{"formula": "α-cristobalite-like CO2", "sg": "P4_12_12", "xc": "PET-OMAD-S (machine-learned potential)", "volume per atom [Å^3/atom]": 7.5, "measured": "CO2 (Pa-3): volume = 14.82 Å³/atom (150 K, diffraction)"}
{"formula": "Ni5 P1 Ti1", "sg": "P4/mmm", "xc": "PET-OMat-S (machine-learned potential)", "Hill-averaged shear modulus GH [GPa]": 78.64, "Young's modulus (Voigt–Reuss–Hill average) [GPa]": 206.8, "c11 [GPa]": 266.4, "c12 [GPa]": 148.6, "c13 [GPa]": 144.0, "c33 [GPa]": 269.3}
{"formula": "As1 Te2", "sg": "C2/m", "xc": "r²SCAN+D3(BJ)", "volume per atom [Å^3/atom]": 29.3}
{"formula": "Al4 Sc1 Ti1", "sg": "F-43m", "xc": "r²SCAN", "volume per atom [Å^3/atom]": 16.9}
{"formula": "Al3 Ga1 N2 P2", "sg": "Pm", "case": "+4.5% [001] uniaxial strain", "xc": "LDA", "strain energy [meV atom⁻¹]": 15.29, "uniaxial tensile stress (negative in compression) [GPa]": 7.615}
{"formula": "YNiP2", "sg": "I-4m2", "xc": "HSE06", "K0 [GPa]": 128}
{"formula": "Al2 Ba1 O4", "sg": "C2", "case": "-1.2% [001] uniaxial strain", "xc": "HISS", "theoretical minimum direct band gap [eV]": 6.764, "measured": "Al2 Ba1 O4 (P63): optical gap = 6.5 eV (roughly, at 10 K, by ultraviolet excitation spectroscopy, on a powder)"}
{"formula": "CaAgAsO4", "sg": "Cmcm", "xc": "PET-OMat-S (machine-learned potential)", "volume per atom [Å^3/atom]": 14.4}